DFT results

| Formula | Space group | System | Functional | Result | measured |
|---|---|---|---|---|---|
| Nb5Sb4 | I4/m | - | r2SCAN | incompressibility 100 GPa | - |
| LaNiO4 | P-1 | - | r2SCAN+U | theoretical lowest direct bandgap 1.43 eV | - |
| erlichmanite (osmium disulfide) | - | (210) face | r2SCAN | surface energy 1.80 J m⁻² | - |
| sodium iron trifluoride | Cmcm | - | r2SCAN+U | atomic volume 11.7 Å3/atom | volume = 11.95 Å³/atom (300 K, diffraction) |
| Al4Fe5Si | P4/mmm | double counting: fixed, bands: r2scan, kelvin: 600 | r2SCAN+DMFT at 600 K with a fixed double counting, paramagnetic | DMFT gap in the paramagnetic phase 0.0 eV; largest long-lived local moment along one axis in paramagnetic DMFT 1.44 Bohr magnetons; max. local √⟨m_z²⟩ (DMFT) 2.05 Bohr magnetons | - |
| Zr2CaBaO6 | Imm2 | - | diffusion Monte Carlo on cohesion (with LDA's fixed nodes, against r2SCAN) | DMC correction to the cohesive energy -0.09 eV/atom | - |
| ZnZr3N | Cmcm | (130) face | r2SCAN | surface energy 1.80 J m⁻² | - |
| CoCu2Sr2O2Se2 | I4/mmm | - | r2SCAN | shear elastic modulus 39 GPa; Young's modulus 101 GPa | - |